Computed values

Within PBEsol, Cu substituting for Mg (site 1 of 2) in clinopyroxene MgGeO3 (C2/c) (1 in 8) (remark: doubtful) is found to have a calculated largest spacing between adjacent energy levels near the Fermi level of 1.145 eV. In the lab, undoped MgGeO3 (Pbca) shows an optical gap of 5.68 eV (polycrystal, 295 K, diffuse reflectance).
Tl4ZrTe4 (C2/m) was studied in SCAN+rVV10, where its calculated largest spacing between adjacent energy levels near the Fermi level equals 0.500 eV and its calculated occupied-unoccupied gap equals 0.500 eV.
The neutral O vacancy (site 2 of 4) in Mg3Zn4O7 (C2) (28-atom supercell) was studied in PBEsol, where its calculated largest spacing between adjacent energy levels near the Fermi level equals 2.054 eV and its calculated occupied-unoccupied gap equals 2.054 eV.
Within r2SCAN+rVV10, HfTiPtS6 (P3m1) is found to have a calculated largest spacing between adjacent energy levels near the Fermi level of 0.446 eV and a calculated occupied-unoccupied gap of 0.446 eV.
Within SCAN, As substituting for Sb in SrBeSbH (P3m1) (1 out of 9) is found to have a calculated largest spacing between adjacent energy levels near the Fermi level of 1.671 eV and a calculated occupied-unoccupied gap of 1.671 eV.
Within BEEF-vdW, Mg3Ta6O11 (P-3m1) is found to have a calculated largest spacing between adjacent energy levels near the Fermi level of 0.438 eV and a calculated occupied-unoccupied gap of 0.438 eV.
Ru substituting for Si in Ba3SiO5 (I4/mcm) (1 in 4) was studied in HSE06, where its calculated largest spacing between adjacent energy levels near the Fermi level equals 1.956 eV, its calculated occupied-unoccupied gap equals 1.956 eV and its total magnetization of the cell equals 2 μ_B.
Within GAM, the neutral Al vacancy in ordered In0.25Ga0.5Al0.25P (I-4) (40-atom supercell) is found to have a calculated largest spacing between adjacent energy levels near the Fermi level of 1.635 eV and a calculated occupied-unoccupied gap of 0.097 eV.
Within HSE06, zircon-type ScVO4 (I41/amd) is found to have a calculated largest spacing between adjacent energy levels near the Fermi level of 4.163 eV and a calculated occupied-unoccupied gap of 4.163 eV. Experiment gives it an optical gap of 3.49 eV (77 K, lowest band of the luminescence excitation spectrum).
Hf substituting for Fe in rhombohedral BiFeO3 (R3c) (1 in 6) was studied in PBEsol (remark: doubtful: the moment doesn't fit the electron count, so bands are partly filled on this k-mesh), where its calculated largest spacing between adjacent energy levels near the Fermi level equals 0.887 eV and its calculated occupied-unoccupied gap equals 0.000 eV.
Ta substituting for W in Zn3WN4 (Pmn21) (1 in 4) was studied in r2SCAN+SOC, where its calculated largest spacing between adjacent energy levels near the Fermi level equals 2.967 eV and its calculated occupied-unoccupied gap equals 0.000 eV. In the lab, undoped Zn3WN4 (Pmn21) shows a band gap of 4.0 eV (powder, diffuse reflectance).
Mg substituting for Bi (site 1 of 2) in Sr2Bi2O5 (P2_1/m) (1 out of 8) was studied in HSE06, where its calculated largest spacing between adjacent energy levels near the Fermi level equals 2.567 eV, its calculated occupied-unoccupied gap equals 0.786 eV, its total magnetization of the cell equals 1 μ_B and its max. atomic spin moment ms equals 0.441 μ_B.
Within PBEsol+SOC, Cd substituting for Si in zircon (ZrSiO4) (1 out of 6) is found to have a calculated largest spacing between adjacent energy levels near the Fermi level of 3.064 eV and a calculated occupied-unoccupied gap of 0.352 eV. Experiment gives undoped ZrSiO4 (body-centred tetragonal, I41/amd) a band gap of 6.5 eV (approximate experimental value).
Within DD-RSH-CAM, the neutral F vacancy (site 6 of 6) in TlHSnF6 (P1) (36-atom supercell) (remark: doubtful) is found to have a calculated largest spacing between adjacent energy levels near the Fermi level of 4.219 eV.
ordered Sc0.25In0.5Ga0.25N (R3m) was studied in TASK, where its calculated largest spacing between adjacent energy levels near the Fermi level equals 2.208 eV and its calculated occupied-unoccupied gap equals 2.208 eV.
In substituting for Ge in Li2ZnGeS4 (Pc) (1 out of 4) was studied in HSE06, where its calculated largest spacing between adjacent energy levels near the Fermi level equals 3.660 eV and its calculated occupied-unoccupied gap equals 0.000 eV. Experimentally, undoped Li2ZnGeS4 (β, monoclinic, Pc) has a band gap of 3.49 eV.
MgPb2SnTe4 (P2/m) was studied in HISS, where its calculated largest spacing between adjacent energy levels near the Fermi level equals 0.510 eV and its calculated occupied-unoccupied gap equals 0.510 eV.
C substituting for Ge (site 1 of 2) in ordered Ge0.1875Si0.8125 (P1) (1 out of 6) was studied in HSEsol, where its calculated largest spacing between adjacent energy levels near the Fermi level equals 0.962 eV and its calculated occupied-unoccupied gap equals 0.962 eV.
B2 barium monotelluride was studied in HSE06, where its calculated largest spacing between adjacent energy levels near the Fermi level equals 1.491 eV and its calculated occupied-unoccupied gap equals 1.491 eV.
Within HSE06, a neutral Na vacancy in a sheet of Na2PdCl6 (36-atom cell) is found to have a calculated largest spacing between adjacent energy levels near the Fermi level of 2.576 eV, a calculated occupied-unoccupied gap of 0.141 eV, a total magnetization of the cell of 1 μ_B and a max. atomic spin moment ms of 0.162 μ_B.
Within HISS, Ga4AlN5 (Imm2) is found to have a calculated largest spacing between adjacent energy levels near the Fermi level of 4.447 eV and a calculated occupied-unoccupied gap of 4.447 eV. In experiments on Al0.2Ga0.8N (alloy, P63mc), the optical gap is 3.88 eV (film, 298 K, n-type, on sapphire, transmission cut-off near 320 nm, optical transmission).
Within HSE06, a neutral P-on-As antisite (site 2 of 2) in In7P3As4 (Imm2) (28-atom cell) is found to have a calculated largest spacing between adjacent energy levels near the Fermi level of 0.783 eV and a calculated occupied-unoccupied gap of 0.783 eV.
InGa2TeSe2 (P3m1) was studied in r2SCAN, where its calculated largest spacing between adjacent energy levels near the Fermi level equals 0.545 eV and its calculated occupied-unoccupied gap equals 0.545 eV.
ordered Ga0.75Al0.25As0.125Sb0.875 (Cm) was studied in r2SCAN, where its calculated largest spacing between adjacent energy levels near the Fermi level equals 0.483 eV and its calculated occupied-unoccupied gap equals 0.483 eV.